Computed values

r2SCAN run on InSTeTl in R3m finished: ρ = 6.95 g/cc, energy relative to competing phases = 98 meV atom⁻¹, cohesion energy = 2.93 eV/atom
r²SCAN+rVV10 with independent particles and r²SCAN+rVV10's gap, where absorption reaches 1 per μm run on Ag2BaS2 in R-3m (remark: by direct transitions alone, 0.19 eV above the indirect gap) finished: threshold energy hν for an absorption coefficient of 1 per micron = 1.32 eV
r²SCAN+rVV10 run on BCLa in C2/m finished: ρ = 5.29 g/cc, energy relative to competing phases = 44 meV atom⁻¹, cohesion energy = 6.54 eV/atom, Fermi-level density of states = 0.26 per eV per atom
PBEsol run on B4Rh3Ru2Sr2 in Fmmm finished: magnetization M = 0.00 μB/atom
r2SCAN run on Sr3SnSe2S2 in Fmm2 finished: calculated Eg (direct) = 1.51 eV, bandgap calculated with spin–orbit coupling (SOC) = 1.38 eV
r2SCAN run on GaRuY4 in P2_1/m finished: magnetization M = 0.00 μB/atom
strained cells' stresses (r²SCAN) run on BeO in Pbca, temperature: 300, bands: hse06, carriers: holes, doping: 19 finished: longitudinal modulus used as AMSET input = 401 GPa
r²SCAN+rVV10 run on Br2InNaS in C2/c finished: calculated VBM–CBM gap = 2.50 eV
r²SCAN, Reuss's bound at 300 K run on rock salt SSr in Fm-3m finished: r2SCAN Reuss-averaged bulk modulus at 300 K = 50 GPa [experiment: bulk modulus = 58 GPa (powder)]
PBEsol, for the best-conducting or the mean polarisation run on As3Pd in Im-3, wavelength: 633, thickness: 10 (remark: above a zero of ε1 at 0.96 eV that is too damped to count) finished: lowest plasmon energy ħω_p (highest-conductivity or averaged polarization) = 19.22 eV
r2SCAN run on NaScAs2O7 in C2 finished: γ_min for Γ-point modes with ω > 50 cm⁻¹ = -1.89, Grüneisen parameter γ of the highest Γ-point mode = 0.69, slope of wavenumber versus pressure for the highest mode at the Brillouin zone centre = 6.40 cm⁻¹ per GPa, maximum zone-center phonon frequency without the nonanalytic correction = 918 cm^-1, frequency–pressure slope of the highest-lying Raman line = 6.40 cm⁻¹ per GPa, bulk modulus under hydrostatic pressure = 100 GPa
r²SCAN+rVV10, averaged at 300 K run on Ba3Cd4Mn2Sb6 in C2/m finished: average hole effective mass = 0.30 m_e